Computed values

Ti3Au2In (space group P4/mmm)
functional: DFT (PBEsol)
formation energy: -0.35 eV per atom

monoclinic PbLaAlS₄ (space group P2₁/m)
functional: DFT (r2SCAN)
formation energy: -1.53 eV per atom

monoclinic CoCu₃In₂ (space group Cm)
functional: hybrid DFT (HSE06)
remark: doubtful: it includes the strain energy of another functional's geometry
formation energy: 0.06 eV per atom

monoclinic Au₃AlSbP (space group P2₁/m)
functional: DFT (PBEsol)
formation energy: -0.09 eV per atom

monoclinic Mg₃S₂Se (space group Cm)
functional: WC
remark: doubtful: it includes the strain energy of another functional's geometry
formation energy: -1.36 eV per atom

cubic SnCl₂ (space group Fm3̄m)
functional: SevenNet-l3i5 (machine-learned potential)
remark: doubtful: it includes the strain energy of another functional's geometry
formation energy: -0.99 eV per atom
experimental value: SnCl2 (Pnma): formation enthalpy = -325.1 kJ/mol (298 K, tabulated standard enthalpy of formation)

orthorhombic MgHF (space group Ima2)
functional: PET-MAD-S 1.6 (machine-learned potential)
formation energy: -2.02 eV per atom

Ba2CaSb2 (space group P-3m1)
functional: DFT (PBEsol)
formation energy: -0.97 eV per atom